| Formula | Symmetry | System | Functional | Remark | Result | measured |
|---|---|---|---|---|---|---|
| orthorhombic RbCeOSe | Pmm2 | +1.2% isotropic strain within the (001) plane | DFT (PBEsol) | - | longest O–neighbour distance in the first coordination sphere 2.188 Å; strain component in the direction normal to (001) -1.821 % | - |
| trigonal In6As5N | P31m | +2.4% isotropic strain within the (0001) plane | DFT-LDA | - | volume per atom 25.9 Å³ per atom | - |
| half-Heusler MnPdSb | F-43m | - | DFT (PBE) | - | electronic DOS in a window of about ±0.2 eV centered on the Fermi energy 0.307 states/eV per atom; mean magnitude of the group velocity on the Fermi surface 7.499 10⁵ m/s; spin polarization near E_F 48.24 %; max. atomic spin moment m_s 3.933 μB | ordered moment 3.95 μB (half-Heusler, for Mn, spin moment only, XMCD sum rules) |
| tetragonal CsSi | I41/acd | +0.75% isotropic strain within the (100) plane | DFT (PBE) | - | calculated bandgap energy 1.08 eV | - |
| α-CsPbI3 | Pm-3m | - | B3PW91 | - | calculated smallest direct gap 1.901 eV | - |
| monoclinic Mo3Mn3IrPt | Pm | - | vdW-DF-C09 | - | electronic DOS in a window of about ±0.2 eV centered on the Fermi energy 1.160 states/eV per atom | - |
| high quartz (SiO2) | - | 4 GPa | DFT (PBEsol) | without LO-TO splitting | highest phonon wavenumber at q = 0 (without LO–TO splitting) 1212 cm-1 | SiO2 (rutile (stishovite), P42/mnm) at ambient pressure: highest zone-centre phonon 967 cm⁻¹ (Raman scattering) |
| trigonal LaScO3 | P3m1 | - | WC | - | m_e* 1.03 m_0 | - |
| trigonal K2GeF6 | P-3m1 | +0.75% uniaxial strain parallel to [0001] | DFT-LDA | - | m_e* 0.66 m_0 | - |
| monoclinic HfZrTa2Te8 | P2/m | - | DFT-LDA | - | electronic DOS in a window of about ±0.4 eV centered on the Fermi energy 0.478 states/eV per atom | - |
| MoPtSe4 | Cmmm | - | vdW-DF | - | electronic DOS in a window of about ±0.2 eV centered on the Fermi energy 0.766 states/eV per atom; spin polarization near E_F -5.89 %; max. atomic spin moment m_s 0.786 μB | - |
| monoclinic YScTaNbO8 | P2 | -3.6% [001] uniaxial strain, lateral dimensions fixed | LAK | - | m_e* 2.21 m_0 | - |
| rhombohedral ordered Mg0.6Zn0.4O | R-3m | - | DFT (PBE) | - | directionally averaged hole effective mass (harmonic mean) 1.191 m_0; shear modulus (VRH average) 85.59 GPa; E_Hill 216.9 GPa; elastic stiffness constant C11 291.2 GPa; elastic stiffness constant C12 92.83 GPa | - |
| cubic ordered InAs0.25P0.75 | P-43m | - | PET-MAD-S 1.6 (machine-learned potential) | - | Vickers hardness (empirical model) 4.258 GPa; polycrystalline longitudinal sound velocity 4.500 km s⁻¹; aggregate shear-wave velocity V_S 2.391 km s⁻¹; Debye temperature from elastic constants 267.2 K | - |
| trigonal MgCdZnO3 | P3m1 | - | DFT (PBEsol) | without LO-TO splitting | highest phonon wavenumber at q = 0 (without LO–TO splitting) 608 cm-1 | - |
| HgTe | P3221 | -1% biaxial strain in the (0001) plane | DFT (PBE) | - | a-axis length 4.708 Å; lattice parameter c 10.48 Å; crystallographic density D_x 8.127 g/cm3; average nearest-neighbour interatomic distance 2.743 Å; min. Hg–1NN distance 2.743 Å; longest Hg–neighbour distance in the first coordination sphere 2.743 Å | unstrained HgTe (F-43m): density 8.079 g/cm³ (single crystal, 290 K) |